Crystal; Symmetry; Case; observed; Method; Remark; Highest zone-center phonon [cm-1]
Zn₂Hg₂STe₃; No. 160; -; -; MACE-MPA-0 (machine-learned potential); without LO-TO splitting; 253
YCuAg; No. 12; -; -; DFT-PBEsol; without LO-TO splitting; 220
ZrNbAs; No. 139; +1.6% biaxial strain in the (001) plane, other dimensions held; -; DFT-HSE06; without LO-TO splitting; 272
SrSc2O4; Pnma; -; -; DFT-HSE06; without LO-TO splitting; 654
ZnTeO₄; No. 13; -; -; DFT-r2SCAN; without LO-TO splitting; 787
black phosphorus; No. 64; +4.5% shear strain between [100] and [001]; unstrained P (orthorhombic A17 black phosphorus, Cmce): highest zone-centre phonon = 467 cm⁻¹ (Raman); rVV10; without LO-TO splitting; 456
K5H3F2; C2/m; -; -; PET-MAD-S 1.6 (machine-learned potential); without LO-TO splitting; 745
Cs₂NaAuO; No. 123; -; -; vdW-DF3-opt2; "doubtful; without LO-TO splitting"; 424
Ag₈Al; No. 139; -; -; GFN1-xTB (tight binding); without LO-TO splitting; 164
HfNbCAl; No. 186; -; -; MACE-MPA-0 (machine-learned potential); without LO-TO splitting; 515
Ga3AlN2Sb2; P3m1; -; -; DFT-r2SCAN; without LO-TO splitting; 713
Na₂ZnGeTe₄; No. 82; -; -; PET-OMat-S (machine-learned potential); without LO-TO splitting; 214